According to r2SCAN, zircon-type DyVO₄ has a bulk modulus B of 145 GPa. As measured, it has a bulk modulus of 140 GPa (from the elastic constants).
According to r2SCAN, Rb₆Al₃H₄F₁₁ in Pmm2 has a density ρ of 2.90 g/cc, a formation energy ΔEcp relative to the most competing phases of 20 meV/atom and a cohesion energy of 4.08 eV atom⁻¹.
At the RPBE level, the (0001) Li₃IrPt₄ surface in P3m1 (slab: large) shows an energy of adsorption of OH (GGA-RPBE) of 1.83 eV, an energy of adsorption of OOH (GGA-RPBE) of 4.81 eV and a ΔE_OH* − ΔE_OOH* calculated with RPBE of -2.98 eV.
At the r2SCAN level, Si₆C₆H₇ in Cm shows a volume of 10.8 Å^3/atom.